DFT results

MACE-MPA-0 (machine-learned potential) gives CdSiO3 [R-3c] a volume of 9.5 Å³/atom. In the lab, CdSiO3 (P21/c) shows a volume of 12.62 Å³/atom (293 K, diffraction).
r2SCAN predicts that ScZr<sub>2</sub>In<sub>3</sub> [Cmmm, #65] (biaxially strained by -2.4% in the (010) plane) has a volume of 21.4 Å³/atom.